DFT results

Calculations on Li3FeO4 in P2/c with r²SCAN+U yield a volume of 8.2 Å^3/atom.
Calculations on Ga₈In₇P₁₆Sb in I4̄2m, No. 121 with r²SCANh yield a volume of 23.1 Å^3/atom.
With r2SCAN meta-GGA, we obtain for NiIr2Ge6 in P4/mbm a volume of 16.1 Å^3/atom.
With r²SCAN+U, we obtain for LiNiVO₄ (lithium nickel vanadate) in Imma, No. 74 a volume of 9.8 Å^3/atom.
Calculations on CLa₁₁LuRu₃₆Si₂₃ in Amm2, No. 38 with r2SCAN meta-GGA yield a volume of 16.5 Å^3/atom.
Calculations on Ca₂Li₃N₄P in P2₁, No. 4 with r2SCAN meta-GGA yield a volume of 11.3 Å^3/atom.
With DFT-LDA, we obtain for AlN (aluminium nitride) a volume of 10.2 Å^3/atom. Experiment gives it a volume of 10.43 Å³/atom (diffraction).
Calculations on SiSe₂ (silicon(IV) selenide) in C2/c, No. 15 with r²SCAN+D4 yield a volume of 27.2 Å^3/atom. In experiments on SiSe2 (Ibam), the volume is 28.25 Å³/atom (diffraction).